Simulation summary

Task: estimate the HSE06 result for trigonal Pb3SSeTe (space group P3m1).
Answer: calculated band gap 0.82 eV

Q: What does PBEsol give for omega-phase titanium (uniaxial strain ε = +1.2% along [1-100])?
A: The calculated band gap is 0.00 eV.
In experiments on unstrained Ti (P63/mmc), the band gap is 0 eV (a metal, no gap).

Task: estimate the HSE06 result for tetragonal SnSi5 (space group I-4m2) (ε = +3.6% along [110], all other strain components zero).
Answer: calculated band gap 0.80 eV

Task: estimate the HSE06 result for tetragonal GaMg3N3 (space group P4/mmm).
Answer: calculated band gap 0.00 eV

Q: What does r2SCANh give for cubic ZnCd3O4 (space group P-43m)?
A: The calculated band gap is 0.95 eV.
In experiments on ZnCd3O4 (alloy, Fm-3m), the optical gap is 2.8 eV.

Q: What does HSE06 give for hexagonal NbKSe2 (space group P6_3/mmc) (lattice parameters set to KNbS2 values)?
A: The calculated band gap is 1.47 eV.

Task: estimate the vdW-DF3-opt2 result for monoclinic GaInSc2N4 (space group P2/m).
Answer: calculated band gap 1.55 eV

Task: estimate the HSE06 result for wurtzite ZnSe (space group P63mc) (-1.5% biaxial strain in the (10-10) plane).
Answer: calculated band gap 2.52 eV
As measured, unstrained ZnSe (wurtzite, P63mc) has a band gap of 2.8 eV.

Q: What does HISS give for monoclinic CoTe5 (space group P2/m) (remark: doubtful: it relaxed to a cell whose proportions differ from the given one's by over 8%)?
A: The calculated band gap is 0.00 eV.

Q: What does MGGAC give for VIr3 (space group Pm-3m) (+3% uniaxial strain along [001], other dimensions held)?
A: The calculated band gap is 0.00 eV.

Task: estimate the r2SCANh result for InAl3Sb2As2 (space group Cm) (-1.6% biaxial strain in the (010) plane).
Answer: calculated band gap 0.85 eV

Task: estimate the HSE06 result for chalcopyrite AIS (space group I-42d).
Answer: calculated band gap 1.52 eV
Measurements on it find a band gap of 1.87 eV (tetragonal chalcopyrite).

Task: estimate the HSE06 result for trigonal CdSnTe2 (space group P3m1) (under biaxial strain of -1.5% in the (0001) plane).
Answer: calculated band gap 0.47 eV

Q: What does WC give for hexagonal SnPdZr (space group P6_3/mmc)?
A: The calculated band gap is 0.00 eV.

Q: What does HISS+SOC give for cubic GaAu2Zr (space group Fm-3m) (lattice parameters set to ZrCu2Ga values)?
A: The calculated band gap is 0.00 eV.

Q: What does HSE06 give for tetragonal ZnRh3Ag2 (space group P4/mmm)?
A: The calculated band gap is 0.00 eV.

Task: estimate the HSE06 result for RhPdZnAl (space group P4mm) (at 12 GPa).
Answer: calculated band gap 0.00 eV

Q: What does GW (G0W0 from r2SCAN) give for NbPtIn (space group F-43m)?
A: The calculated band gap is 1.03 eV.

Task: estimate the HSE06 result for monoclinic In2Sr3As4 (space group C2/m).
Answer: calculated band gap 0.83 eV

Task: estimate the HSE06 result for tetragonal PbZrTe (space group P4/nmm).
Answer: calculated band gap 0.00 eV

Task: estimate the HSE06 result for GaAlB2As2P2 (space group Pm).
Answer: calculated band gap 0.92 eV

Q: What does optB86b-vdW give for monoclinic Bi2SnIn2 (space group C2/m) (under biaxial strain of -0.5% in the (100) plane)?
A: The calculated band gap is 0.00 eV.

Task: estimate the HSE06 result for cubic MnCrNb2 (space group Fm-3m) (ε = +2% along [001], all other strain components zero).
Answer: calculated band gap 0.00 eV

Task: estimate the LDA result for rhombohedral HgZn6S6Se (space group R3m).
Answer: calculated band gap 0.69 eV